Crystal, Space group, Functional, Average volume per atom [Å³/atom], experiment
marcasite lithium superoxide, Pnnm, PET-OMat-S (machine-learned potential), 9.1, volume 9.61 Å³/atom (diffraction)
AlGa3O6, Cm, MACE-MPA-0+D3(BJ) (machine-learned potential), 10.3, -
Na2LiTlTe3, P4/mmm, PBE, 34.4, -
ScIn3N4, Pm-3m, PET-OMat-S (machine-learned potential), 12.7, -
tolbachite (copper dichloride), -, PBE+D3(BJ), 21.5, volume 21.92 Å³/atom (diffraction)
KP2, Fd-3m, r²SCAN, 20.1, -
Si2GeC, P-4m2, PBE, 15.3, -
Na2H6SeSO10, P1, r²SCAN, 11.1, -
PbCdTe2, R3m, LDA, 34.9, -
Fe4Co6AlGa, I4/mmm, PBE, 11.6, -
Pb3C2Ge, P3m1, MACE-MPA-0 (machine-learned potential), 22.6, -
YScAl2N4, Pmm2, PBE, 10.9, -
Ag, Fm-3m, PBEsol, 16.6, volume 16.87 Å³/atom (diffraction)
BaPbTi2O6, I4mm, PBEsol, 12.6, -
Cd2HfSiO6, Cm, PBEsol, 11.0, -
orthorhombic dinickel germanide, -, PBE, 12.0, -